Simulation summary

[QSGW with the vertex] B1 CaO: E_g (QSGW with vertex corrections) = 7.32 eV, E_g^dir (QSGW + vertex) = 7.75 eV; vs experiment: optical gap 6.9 eV (at an unstated temperature), smallest direct gap 6.88 eV (NaCl type, single crystal, 2 K, direct gap at X point)